Calculated properties

PBEsol+DMFT gives GaPtCoTi in R3m a largest persistent d-electron local moment in the paramagnet of 1.269 Bohr magnetons and a largest unscreened (instantaneous) d-shell local moment of 1.672 Bohr magnetons. mBEEF gives the (100) surface of SrPd4Si4 in I4/m (8.3 Å film) (remark: doubtful: it includes the strain energy of another functional's geometry) a surface energy per unit area of 1.18 J/m². SOGGA predicts that the (100) face of ordered Ta3W0.5Mo0.5 in I4/mmm (film thickness 11.4 Å) has an E_vac − E_F of 4.76 eV. r2SCAN+D3(BJ) predicts that wolframite-type TaGaO4 has a mean high-frequency relative permittivity of 4.618 and a n_avg (long-wavelength limit, mean over directions) of 2.149. r2SCAN+D3(BJ)-ATM predicts that C substituting for B in BaScB2O6 in R-3 (1 in 8) has a D(E) averaged from about 0.4 eV below to about 0.4 eV above E_F of 0.375 states/eV per atom. r2SCAN predicts that a neutral Y vacancy (VY) (site 3 of 3) in ordered Y3Sc0.5Ga0.5N4 in R-3m (48-atom simulation cell) (remark: doubtful: the moment doesn't fit the electron count, so bands are partly filled on this k-mesh) has a cell spin magnetic moment of 2.212 Bohr magnetons and a max. atomic spin moment m_s of 0.377 Bohr magnetons. PBEsol gives the (010) face of Ni3Pd in C2/m (film thickness 7.7 Å) a calculated band gap of 0.00 eV. r2SCAN predicts that a neutral I vacancy (VI) in ordered CuI0.75Cl0.25 in P-43m (32 atoms per supercell, pure elements as reference) has a formation enthalpy of 2.79 eV. HSE06 gives a neutral Co vacancy (VCo) in Bi2CoTi4 in C2/c (28-atom simulation cell) a D(E) averaged from about 0.4 eV below to about 0.4 eV above E_F of 0.604 states/eV per atom. r2SCAN gives SnInNi3S2 in R-3m a D(E) averaged from about 0.4 eV below to about 0.4 eV above E_F of 0.441 states/eV per atom. r2SCAN gives NiTi3S6 in P-31c a lattice parameter along the a axis of 5.882 Å and a c lattice constant of 11.29 Å. Experiment gives it a = 5.88, c = 11.32 Å (diffraction). PBEsol+DMFT gives Co4TaZr in F-43m a largest persistent d-electron local moment in the paramagnet of 0.222 Bohr magnetons, a largest unscreened (instantaneous) d-shell local moment of 1.475 Bohr magnetons and a m*/m_band of 1.373. r2SCAN predicts that Ni2PdPt in P4mm has a D(E) averaged from about 0.4 eV below to about 0.4 eV above E_F of 1.041 states/eV per atom, a spin polarisation in the vicinity of the Fermi level of -55.40 % and a max. atomic spin moment m_s of 0.901 Bohr magnetons. r2SCAN predicts that substitutional Mg on the Ca site (MgCa) in Al4IrCaSi2 in P4/mmm (substitution level 1/4) has a D(E) averaged from about 0.4 eV below to about 0.4 eV above E_F of 0.199 states/eV per atom. HSE06 predicts that ordered Cs0.5Rb0.5Ag3Te2 in C2/m has a mean nearest-neighbour (NN) distance of rubidium for a coordination number of 6 of 3.883 Å and a mean nearest-neighbour (NN) distance of cesium for a coordination number of 6 of 3.952 Å. r2SCAN gives the (010) face of TiInF5 in Imm2 (film thickness 13.4 Å) an ionization potential of 6.76 eV.